DFT results

PBE predicts that Zr₂CrCd₃ (space group Pc) has a computed band gap of 0.0 eV. r²SCAN+U predicts that KMnFeO₄ (space group P2₁/m) has a density of 3.77 g/cm³ and an energy above competing phases of 7 meV/atom. r²SCAN+U predicts that MnHfO₃ (space group R-3) has a volume of 12 Å³ per atom. r²SCAN predicts that Ba₃MnFe₂O₉ (space group P-6m2) has a volume of 13 Å³ per atom. r²SCAN predicts that Na₂ThGe₂O₇ (space group C2/c) has a computed band gap of 4.1 eV. r²SCAN predicts that LuTaO₄ (space group P4/nbm) has a volume of 12 Å³ per atom. In experiments on LuTaO4 (P2/c), the volume is 11.92 Å³/atom (diffraction). r²SCAN+rVV10 predicts that La₃BiSe₃ (space group Cc) has a net moment of 0.0 μB per atom. PBE predicts that LiLuSe2 (space group R-3m) has a density of 6.30 g/cm³, an energy above competing phases of -49 meV/atom and a cohesive energy of 4.41 eV/atom. HSE06 predicts that LiPO₃ (space group C2/c) has a computed least direct gap of 8.06 eV and a density of 2.53 g/cm³. When LiPO3 (phase not stated) is measured, the density is 2.461 g/cm³. r²SCAN gives Ni₃TeO₆ (space group R-3) an energy of formation of -1.2 eV per atom. When Ni3TeO6 (R3) is measured, the formation enthalpy is -1265 kJ/mol (powder, 298 K, transpiration vapour pressure). a study of an altermagnet's splitting in HSE06 (with r²SCAN+rVV10's k-mesh correction) gives CuFeBr₄ (space group P-42c) (remark: from a coarse k-mesh) a mean altermagnetic splitting in HSE06 of 0.044 eV. r²SCAN predicts that NdMn₆GaSn₅ (space group P-6m2) has an energy of formation of -0.2 eV per atom. PBE gives Cs₂CuBi (space group Cmcm) a volume of 44 Å³ per atom. r²SCAN+rVV10 predicts that CsRhCl3 (space group Pm-3m) has a largest atomic moment of 0.57 μB, a magnetisation of 0.00 T, a size of the spin polarisation at Fermi level of 0.0 % and a lead of parallel spins over the best other order of -15 meV per magnetic atom. r²SCAN+rVV10 predicts that BaCaSi (space group Pnma) has a net moment of 0.0 μB per atom. r²SCAN gives LiRu₂O₄ (space group Fd-3m) a net moment of 0.4 μB per atom. PBE gives MgIrGa2 (space group P42/mnm) an energy of formation of -0.4 eV per atom. r²SCAN+U gives TlVF₃ (space group P6₃/mmc) a volume of 16 Å³ per atom. r²SCAN+D4 gives S₃O₄Cl₆ (space group C2) a computed least direct gap of 3.02 eV. r²SCAN gives TcMnGa₂ (space group Fm-3m) an energy of formation of -0.2 eV per atom. r²SCAN+rVV10 predicts that Ba₂CuO₂I₂ (space group P2₁/m) has a density of 5.58 g/cm³, an energy above competing phases of 57 meV/atom and a cohesive energy of 4.41 eV/atom. PBE gives Li4(BF4)3F (space group R3) a net moment of 0.0 μB per atom. r²SCAN+rVV10 gives LiTm(TeO₃)₂ (space group R3) a bulk modulus of 32 GPa. r²SCAN+rVV10 gives SrPd₂Zn₂ (space group I4/mmm) a net moment of 0.0 μB per atom.